Calculated properties

Compound & Space group & System & Method & Remark & Result & lab value \\
\hline
SrMgO$_{4}$ & No. 5 & - & r2SCAN+D3(BJ)-ATM & - & average volume per atom 12 Å³ per atom & - \\
ZrAlC$_{2}$ & No. 123 & - & r2SCAN & - & average volume per atom 12 Å³ per atom & - \\
TiGa2Al & I4/mmm & - & PBEsol+DMFT & - & long-time d-shell moment in the paramagnet (maximum over sites) 0.137 μ_B; maximum short-time (τ = 0) d-shell moment 1.660 μ_B; effective mass enhancement 1.146 & - \\
ZrF$_{4}$ & No. 43 & - & HSEsol+SOC & - & computed lowest direct band-gap energy E$_{dir}$ 8.420 eV & - \\
NaIn2GaI4 & P2/m & -0.75% uniaxial strain along [001] & TM & doubtful: the differences between the cells may be largely numerical noise or rounding & average volume per atom 37 Å³ per atom & - \\
CsAg2CeCl6 & R3 & on the lattice of CsNa2CeCl6 & r2SCAN & - & maximum atom-resolved spin moment 0.996 μ_B & - \\
3R-ScCuO$_{2}$ & - & - & N12 & - & average volume per atom 13 Å³ per atom & volume = 12.75 Å³/atom (diffraction) \\
PdCuAsS & No. 129 & - & HSE06 & - & enthalpy of formation -0.1 eV per atom & - \\
InTlAl$_{3}$Sb$_{5}$ & No. 44 & - & r2SCAN+SOC & - & enthalpy of formation -0.2 eV per atom & - \\
Co9CuPd2 & Immm & - & EAM (force field) & - & S-wave velocity of the polycrystalline material 2.394 km/s; θ$_{D}$ from elastic constants 350.8 K & - \\
3R-TaS$_{2}$ & No. 160 & uniaxially strained by -1% along [0001] & optB88-vdW & - & average volume per atom 19 Å³ per atom & unstrained TaS2 (Fmm2): volume = 35.06 Å³/atom (diffraction) \\
SnMo$_{2}$S$_{5}$Se & No. 8 & - & rVV10 & - & average volume per atom 21 Å³ per atom & - \\
1T-PtS$_{2}$ & No. 164 & ε$_{biax}$ = -1.5% in the (10$\bar{1}$0) plane & LDA & - & lowest optical phonon frequency at Γ (imaginary shown as negative) 294.0 1/cm & - \\
Sc$_{2}$TiN$_{3}$ & No. 164 & - & PBEsol & - & room-temperature resistivity 20 μΩ cm & - \\
ordered AuPSe$_{1.5}$S$_{0.5}$ & No. 1 & - & HSE06+D3(BJ) & - & average volume per atom 22 Å³ per atom & - \\
AlBN$_{2}$ & No. 160 & P = 3 GPa & PET-OMat-S (machine-learned potential) & - & Tr(κ$_{L}$)/3 at room temperature 29.46 W/mK; κ$_{lat}$ ⊥ c at room temperature 24.09 W/mK; κ$_{L}$,c(300 K) 40.21 W/mK; lattice thermal conductivity (κ$_{xx}$ + κ$_{yy}$ + κ$_{zz}$)/3 at room temperature with one isotope per element 29.78 W/mK & - \\
MgBiSbF$_{8}$ & No. 8 & - & LDA & - & average volume per atom 13 Å³ per atom & - \\
Hf$_{6}$N$_{2}$O & No. 162 & - & PBEsol & without LO-TO splitting & highest phonon wavenumber at q = 0 (without LO–TO splitting) 505 1/cm & - \\
Zr$_{4}$SnC$_{2}$As & No. 187 & - & LDA & doubtful: the average over energy may be far from the value at the Fermi level itself, and can even change the other way & electronic density of states near the Fermi level (within about 0.2 eV) 0.288 states/eV per atom & - \\
TiSi$_{3}$C$_{4}$ & No. 38 & uniaxially strained by +0.75% along [010] & r2SCAN & - & strain energy 0.593 meV per atom; uniaxial stress σ (positive in tension) 2.367 GPa & - \\
ordered Hf$_{0.5}$Ti$_{0.5}$SeTe & No. 6 & ε$_{biax}$ = +1.5% in the (100) plane & r2SCAN+rVV10 & - & electronic density of states near the Fermi level (within about 0.2 eV) 0.280 states/eV per atom; strain energy 4.118 meV per atom; mean in-plane stress (negative in compression) 1.672 GPa & - \\
YScC & P2/m & +0.8% uniaxial strain along [010] & HISS+SOC & - & electronic density of states near the Fermi level (within about 0.2 eV) 0.303 states/eV per atom; strain energy 0.683 meV per atom; uniaxial stress σ (positive in tension) 1.455 GPa & - \\
monoclinic Sc$_{2}$O$_{3}$ & - & - & PET-OMAD-S (machine-learned potential) & - & average volume per atom 11 Å³ per atom & Sc2O3 (Ia-3): volume = 11.89 Å³/atom (296 K, diffraction) \\
V$_{3}$WSi$_{2}$ & No. 42 & - & PET-OMAD-S (machine-learned potential) & - & bulk modulus 206 GPa & - \\
ordered ZnGe$_{0.5}$Si$_{0.5}$N$_{2}$ & No. 121 & uniaxially strained by -3% along [001] & PBEsol & - & computed lowest direct band-gap energy E$_{dir}$ 1.858 eV & - \\
Zn4Hg2TeSSe4 & C2, no. 5 & shear strain of +3.6% between the [100] and [010] directions & PBEsol & - & lowest optical phonon frequency at Γ (imaginary shown as negative) 23.15 1/cm & - \\
ScRh$_{3}$B$_{2}$ & No. 191 & - & r2SCAN & - & average volume per atom 13 Å³ per atom & - \\
ordered Cd$_{2}$Sn$_{0.5}$Si$_{0.5}$O$_{4}$ & No. 10 & - & HSE06 & - & ρ 7.297 g/cm3; average distance from each atom to its closest neighbor 2.029 Å; lattice parameter a 5.517 Å; cell length b 3.065 Å; unit-cell edge length c 9.756 Å; lattice angle β of the conventional cell 92.33 ° & - \\
AuAsTe$_{4}$ & No. 12 & uniaxially strained by -1.5% along [100] & PBEsol & without LO-TO splitting & highest phonon wavenumber at q = 0 (without LO–TO splitting) 160 1/cm & - \\
CuRuCo$_{4}$Ni$_{4}$ & No. 10 & - & MACE-MPA-0 (machine-learned potential) & - & S-wave velocity of the polycrystalline material 3.207 km/s; θ$_{D}$ from elastic constants 473.2 K & - \\
ordered Hg$_{0.5}$Zn$_{0.5}$S$_{0.5}$Se$_{0.5}$ & No. 160 & ε$_{biax}$ = -1% in the (0001) plane & r2SCANh & - & average volume per atom 24 Å³ per atom & - \\
MgZnO2 & P-4m2 & at 10 GPa & WC & - & computed lowest direct band-gap energy E$_{dir}$ 2.100 eV & MgZnO2 (alloy, P63mc): band gap = 4.5 eV (film) \\